DFT results

Ag2GaAlS4 (I-4), +2.4% (001) biaxial strain, out-of-plane dimension fixed by r2SCANh+D4 => theoretical energy band gap 2.50 eV
NiFe (R-3m), -1.6% biaxial strain in the (0001) plane by DFT (PBE) => (0001) out-of-plane strain 0.825 %
Cu6PbGa (Pmm2) by DFT (PBEsol) => theoretical energy band gap 0.00 eV
GaTaSe4 (P2/m), [001] axis strained uniaxially by +3% by rev-vdW-DF2 => V/N 24.1 Å³/atom
Nb2WMoSe8 (Imm2), under biaxial strain of +2% in the (010) plane by PBE+D3(BJ) (remark: doubtful) => electronic density of states near the Fermi level (within about 0.4 eV) 0.396 states/eV per atom
corundum-type In2O3 (R-3c) by DFT (PBEsol) (remark: without LO-TO splitting) => highest phonon wavenumber at q = 0 (without LO–TO splitting) 589 1/cm; vs experiment: highest zone-centre phonon = 590 cm⁻¹ (the highest Raman-active mode, of Eg symmetry, at room temperature, by Raman scattering, on a powder)
NbW2Mo2 (Fmmm), under biaxial strain of -1% in the (100) plane by DFT (PBE) => electronic density of states near the Fermi level (within about 0.2 eV) 0.489 states/eV per atom
Ga3AlN4 (Pm), Pm-ordered, unlike-pair fraction 42% by DFT (PBEsol) => V/N 11.1 Å³/atom
Ca2Si3C (R32) by rSCAN (remark: doubtful: it includes the strain energy of another functional's geometry) => heat of formation -0.13 eV atom⁻¹
PbMgFeH6 (F-43m), at 8 GPa by MACE-MPA-0 (machine-learned potential) => V/N 8.3 Å³/atom
LaPt5 (P6/mmm), [1-100]–[11-20] shear strain: +5.4% by PET-OMAD-S (machine-learned potential) => elastic strain energy 9.940 meV atom⁻¹, shear component of the stress tensor 3.241 GPa
Ge3Si (R3m) by GFN1-xTB (tight binding) => theoretical E_g^dir 0.535 eV